Simulation summary

r²SCAN gives TlKS [Pnma] an energy of formation of -0.88 eV per atom.
SevenNet-l3i5 (machine-learned potential) predicts that ordered Cs0.5Rb0.5BrF [Cmcm, no. 63] has a shear modulus (Hill average) of 6.09 GPa, a Young's modulus (Hill average) of 16.08 GPa, a highest zone-centre vibration of the computed cell of 294.9 cm⁻¹, an energy of mixing from RbBrF and CsBrF in the I4/mmm structure of 5.489 meV/atom, a Poisson's ratio (Hill average) of 0.320 and a longitudinal speed of sound in a polycrystal of 2.480 km/s.
r²SCAN gives the neutral H vacancy in RbInBiH [R3m, no. 160] (32-atom cell, μ_i = μ_i(pure element)) a defect formation energy of 0.51 eV.
HSE predicts that S substituting for Se in Ba2Ag2NiO2Se2 [I4/mmm] (1 in 8) (remark: doubtful: the cells may be in different spin or electronic states, so their differences needn't come from the stated change) has a net spin moment of the cell of 6 μB.
SCAN+rVV10 gives a thin (100)-oriented layer of Ni2Si (around 8 Å in thickness) a work function of 4.91 eV.
DFT-LDA gives Co2FeGe [Pm-3m, no. 221] a net moment of 1.28 μB per atom. As measured, Co2FeGe (full-Heusler, Fm-3m) has a saturation moment per atom of 1.385 μB.
PET-MAD-S 1.6 (machine-learned potential) predicts that a Sb dopant on a P site in GaAl5PAs5 [Pmm2, no. 25] (site fraction 1/4) has a substitution energy of 0.97 eV.
SG4 predicts that the NiBiTe (11-20) surface [P3m1, no. 156] (slab thickness = 8.0 Å) (remark: doubtful) has a density of states within about 0.2 eV of the Fermi level of 0.428 states/eV per atom.
vdW-DF2 gives Ca2Zn3Ge [Pmc2_1, no. 26] a density of states within about 0.4 eV of the Fermi level of 0.386 states/eV per atom.
r²SCAN gives a thin (101)-oriented layer of TaCu5 (thickness ≈ 10 Å, indexed as {301} in the underlying tetragonal cell, Pt substituted for the outermost Cu) a work function of 5.03 eV.
r²SCAN gives a Sn dopant on a Ga site in Ba5InGa2 [Fmmm, no. 69] (site fraction 1/8) a lattice constant a of 12.48 Å, a lattice constant b of 12.54 Å, a lattice constant c of 17.45 Å, a mean distance from the doped site to its nearest neighbour of 2.814 Å and a change in volume per atom of 0.739 %.
r²SCAN predicts that the Ag2CuZn3 (0 1 0) surface [Cmmm, no. 65] (slab thickness = 6.3 Å) has a density of states within about 0.2 eV of the Fermi level of 0.407 states/eV per atom.